First-principles data

| Compound | Space group | Case | Functional | Remark | Result | measured |
|---|---|---|---|---|---|---|
| HfSTe | No. 187 | neutral tellurium-site vacancy, supercell size: 24 atoms | optB88-vdW | - | density of electronic states g(E) within roughly 0.4 eV on either side of the Fermi level 0.504 states/eV per atom | - |
| CoCuAl2 | Pmn21 | - | DFT-PBE | doubtful: it includes the strain energy of another functional's geometry | formation energy from the elements -0.30 eV/atom | - |
| TiGeSi2N4O2 | P1 | - | DFT-PBE | - | crystallographic density D_x 3.243 g/cm3; mean NN distance 1.726 angstrom; unit cell dimension a 5.122 angstrom; unit-cell edge length b 5.458 angstrom; lattice parameter c 5.462 angstrom; average distance d_avg from Ge to the 4 nearest atoms 1.828 angstrom | - |
| NbSSe | No. 186 | 2D sheet, 2 monolayers | DFT-r2SCAN | - | calculated band-gap energy 0.00 eV | - |
| Cu2O | No. 67 | neutral copper-site vacancy (site 2 of 2), +2.4% biaxial strain in the (110) plane, 24-atom supercell | DFT-PBE | - | average outward relaxation of the first-neighbor shell around the defect -0.024 angstrom; largest displacement of a host atom 0.066 angstrom | - |
| Al8Cu2RhTi | No. 89 | neutral oxygen interstitial, 24-atom host supercell, chemical potentials taken from the elemental phases | DFT-PBEsol | - | formation enthalpy -4.05 eV | - |
| Sn2Ge2SeS7 | - | 2D sheet | HSE03 | doubtful: it includes the strain energy of another functional's geometry | mixing energy relative to isostructural SnGeSe4 and SnGeS4 sheets 1.022 meV/atom | - |
| ZrSe | P63/mmc | Hf substituting for Zr, 1 in 18 | DFT-PBE | - | energy of substitution 0.45 eV | - |
| TiAl2 | I41/amd | (001) surface, 12.2 Å film | DFT-PBE | - | surface formation energy 1.58 J m⁻² | - |
| AgYCs2F6 | No. 225 | (110) surface plane, d_slab = 13.3 Å | HSE06+D3(BJ) | - | calculated band-gap energy 4.51 eV | - |
| SnHfS4 | No. 74 | (110) surface plane, d_slab = 7.7 Å | HSE06@PBE | - | calculated minimum direct band gap 1.806 eV | - |
| InGa2Al3Te6 | - | sheet | DFT-PBE | - | in-plane ⟨Y_2D⟩ 51.61 N/m | - |
| SiC3 | No. 160 | (11-20) surface plane, d_slab = 5.6 Å | PBE+rVV10L | - | conduction band minimum below the vacuum level 4.66 eV | - |
| AlMo3 | No. 71 | - | EAM (force field) | - | V/N 16.1 Å³/atom | - |
| TiS | - | thin (11-20)-oriented layer, about 8 Å thick, with selenium in place of the outermost sulfur | DFT-r2SCAN | - | calculated band-gap energy 0.00 eV | - |
| PbSiCSn | No. 25 | 2D sheet, 2 monolayers | vdW-DF-cx | doubtful | workfunction 4.29 eV | - |
| monoclinic InSe | C2/m | sheet, 4 layers | PBE+D3(BJ) | - | conduction band minimum below the vacuum level 4.15 eV | InSe (layered, R3m): electron affinity 4.45 eV (few layers) |
| HfCdO3 | No. 161 | (11-20) surface plane, d_slab = 8.3 Å | DFT-r2SCAN | - | calculated band-gap energy 2.71 eV | - |
| TaTiSi4 | No. 22 | (110) surface plane, d_slab = 8.3 Å | DFT-PBEsol | - | workfunction 4.29 eV | - |
| ZrHfSe4 | No. 12 | 2D sheet, 1L | HSE06@PBE | - | calculated band-gap energy 1.19 eV | - |
| TlBS3 | No. 14 | (010) surface plane, d_slab = 5.9 Å | r2SCAN+rVV10 | - | IP 4.93 eV | - |
| SnVSe4 | No. 12 | 2D sheet, 2 monolayers | PBE+D3(BJ) | - | workfunction 5.40 eV | - |
| MnMgS2 | No. 8 | (010) surface plane, d_slab = 7.3 Å | WC | not the ground state | net spin moment 1.25 μ_B/atom | - |
| Al5PSbAs3 | No. 1 | neutral aluminum-site vacancy (next to 2 As and 2 Sb), supercell size: 30 atoms | DFT-PBE | doubtful | net spin magnetisation per cell 0.000 μB; largest local spin magnetic moment μ_spin 0.000 μB | - |